Simulation summary

compound, space group, system, experiment, method, remark, result
NiAs-type CrTe, P63/mmc, +1% biaxial strain in the (0001) plane, "unstrained CrTe (B8_1 (NiAs type), P63/mmc): band gap 0 eV (metallic, no gap)", DFT-PBEsol, not the ground state, theoretical energy band gap 0.0 eV
MgZnTe2, R-3m, -, -, DFT-PBEsol, doubtful, average DOS within approximately ±0.2 eV of the Fermi level 0.279 states/eV per atom
ordered W0.5Mo0.5, No. 146, -3.6% (10-10) biaxial strain, -, LAK, -, theoretical energy band gap 0.0 eV
Y3Sc2In3N8, Pm, -1.5% uniaxial strain along [010], -, DFT-PBE, -, elastic strain energy 1.185 meV/atom; σ_uniaxial (tensile > 0) -1.580 GPa
CdSnGe2O7, No. 5, -2% strain applied along the [100] axis, -, HSE06@PBE, -, theoretical energy band gap 3.6 eV
YRe2SiC, Cmcm, -2% biaxial strain in the (001) plane, -, PET-OMat-S (machine-learned potential), -, elastic strain energy 14.19 meV/atom; average in-plane stress (tensile positive) -7.614 GPa
NbWO4, No. 187, +1% (0001) biaxial strain, -, PBE+D3(BJ), -, unit cell dimension a 2.920 Å; unit-cell parameter c 9.815 Å; mass per unit volume 7.804 g/cm3; average nearest-neighbor distance 2.068 Å; smallest first-neighbour distance of tungsten 2.071 Å; d_max from W to its first coordination shell 2.071 Å
AgGaSeTe, No. 160, -, -, PBE+D3(BJ), -, average DOS within approximately ±0.2 eV of the Fermi level 0.634 states/eV per atom; Fermi velocity averaged over the Fermi surface 4.943 10⁵ m/s
wurtzite GaN, No. 186, +1.6% (10-10) biaxial strain, "unstrained GaN (P63mc): highest zone-centre phonon 692 cm⁻¹ (300 K, inelastic x-ray scattering)", Tersoff (force field), without LO-TO splitting, highest optical phonon frequency at Γ 771 cm^-1
Pt4Ni4Ge3Si5, No. 6, -, -, RPBE, doubtful: it includes the strain energy of another functional's geometry, heat of formation -0.5 eV per atom
wurtzite AlN, P63mc, -, Debye temperature 950 K, DFT (r2SCAN), -, elastic Debye temperature θ_D 963.8 K
Ge2Bi2SeSTe3, Cm, at 8 GPa, -, MACE-MPA-0 (machine-learned potential), -, mean atomic volume 26 Å^3/atom